DFT results

Al1 Sb1 (space group I41/amd) was studied in rev-vdW-DF2, where its average volume per atom equals 24.5 Å³ per atom. When Al1 Sb1 (F-43m) is measured, the volume is 28.86 Å³/atom (diffraction).

AlB2-type MoB2 was studied in DFT (PBEsol), where its direction-averaged resistivity scaling figure of merit (ρ_0λ) equals 5.112 10⁻¹⁶ Ω m², its basal-plane resistivity scaling figure of merit (ρ_0λ) equals 5.495 10⁻¹⁶ Ω m², its bulk resistivity × MFP, c direction equals 4.486 10⁻¹⁶ Ω m², its Poisson's ratio ν_H in the Hill approximation equals 0.268, its longitudinal wave speed c_L in a polycrystal equals 8.580 km/s and its speed of sound (shear waves, polycrystal) equals 4.834 km/s.

Within PET-OMat-S (machine-learned potential), Al1 B1 N2 (space group R3m) is found to have an average volume per atom of 8.3 Å³ per atom.

Cu1 S2 Sc1 (space group P3m1) (+1.6% [0001] uniaxial strain, lateral dimensions fixed) was studied in DFT (PBEsol), where its hole eff. mass (directional harmonic avg.) equals 0.414 mₑ, its strain energy E_s equals 2.052 meV atom⁻¹ and its tension-positive uniaxial stress equals 2.546 GPa.